MoYO3 (Pnma, no. 62), uniaxially strained by +1.2% along [001] by PBEsol (remark: not the ground state) -> calculated band gap 0.00 eV
HfInPd2 (P4/mmm, no. 123) by WC+SOC -> calculated band gap 0.00 eV; vs measured: HfInPd2 (Heusler, Fm-3m): band gap = 0 eV (a metal, no gap)
Ta2Se (P4/nmm, no. 129), +2% equibiaxial strain in (001) by vdW-DF -> calculated band gap 0.00 eV; vs measured: unstrained Ta2Se (P4/nmm): band gap = 0 eV (a metal, no gap)
In4P3Sb (R3m, no. 160), same cell size and shape as In4As3Sb by PBEsol -> calculated band gap 0.00 eV
RbGaTe2 (I4/mcm) by PBEsol -> calculated band gap 0.72 eV
HgKCsO2 (I4mm, no. 107), same cell size and shape as CsRbHgO2 by LAK -> calculated band gap 2.26 eV
Bi2S2Te (Cm, no. 8) by r²SCAN0 -> calculated band gap 1.63 eV
Ni3PtGe2 (P4mm, no. 99) by HSE06 -> calculated band gap 0.00 eV
AgPd3Hf2 (P4mm, no. 99) by LAK -> calculated band gap 0.00 eV
Zn3Sr2BaO6 (C2, no. 5), under an applied pressure of 6 GPa by BEEF-vdW -> calculated band gap 2.51 eV
orthorhombic BaSi2 (Pnma), -0.8% biaxial strain in the (010) plane by SG4 -> calculated band gap 0.57 eV; vs measured: unstrained BaSi2 (orthorhombic BaSi2 type, Pnma): band gap = 1.3 eV (300 K, indirect)
D03 AlCu3, uniaxially strained by +1% along [001] by HSE06 -> calculated band gap 0.00 eV
thortveitite-type In2Si2O7, uniaxially strained by +2% along [001] by HSE06 -> calculated band gap 4.73 eV
TiPt6Pd (P4/mmm) by HSE06 -> calculated band gap 0.00 eV
CaKBr3 (Cmcm, no. 63), -1.5% equibiaxial strain in (001) by HSE06 -> calculated band gap 5.70 eV
Cd4SeO3 (P-43m, no. 215) by HSE06 -> calculated band gap 0.48 eV